Calculated properties

Formula  Symmetry  Functional  Result  expt.
δ-TiH$_2$  -  GGA-PBE  calculated VBM–CBM gap 0.00 eV  band gap 0 eV (metallic, no gap)
rhombohedral ordered ZnS$_{0.5}$Te$_{0.5}$  R3m  GGA-PBEsol  volume 24.0 Å³/atom  -
rhombohedral NbTaLiNaO$_6$  R3  SevenNet-l3i5+D3(BJ) (machine-learned potential)  lowest zone-center optical phonon frequency (negative if imaginary) 123.2 cm^-1  -
cubic YP  Fm$\bar{3}$m  GGA-PBEsol  density ρ 4.525 g/cm³; mean nearest-neighbour distance 2.802 Å; a-axis lattice constant 5.604 Å; average P-site bond length (6 nearest neighbors) 2.802 Å  density 4.32 g/cm³ (X-ray), a = 5.661 Å (NaCl type)